| crystal | space group | theory | remark | result | experimental value |
|---|---|---|---|---|---|
| MoW2 | P-3m1 | PBEsol, Reuss's bound at 300 K | - | Reuss lower bound on the bulk modulus at room temperature from GGA-PBEsol 304 GPa | - |
| Ca2InN | Cmcm | r²SCAN | - | total magnetic moment per atom 0.0 Bohr magnetons per atom | - |
| NbNi3 | Pmmn | r²SCAN | - | atomic volume 12 Å³ per atom | volume = 12.44 Å³/atom (diffraction) |
| BeLiPt2 | P-6m2 | r²SCAN | - | ΔHf -0.6 eV atom⁻¹ | - |
| BrTe2Tl2 | Amm2 | r2SCAN+rVV10 | - | lowest principal plasma energy 0.07 eV; solar absorption efficiency of a flat surface 43 %; plasmonic FOM (−Re ε/Im ε) at 633 nm 0.70; reflectance at 633 nm 65 %; difference in reflectivity between polarization directions at a wavelength of 633 nm 61 points | - |
| K2NiSb2 | Cmcm | r2SCAN+rVV10 | - | atomic volume 30 Å³ per atom | - |
| CaIn5Mg4 | P4/m | r²SCAN | - | theoretical Eg 0.0 eV | - |
| Al2InNaTe4 | I422 | r2SCAN+rVV10 | without LO-TO splitting | highest phonon wavenumber at q = 0 (without LO–TO splitting) 341 cm^-1 | - |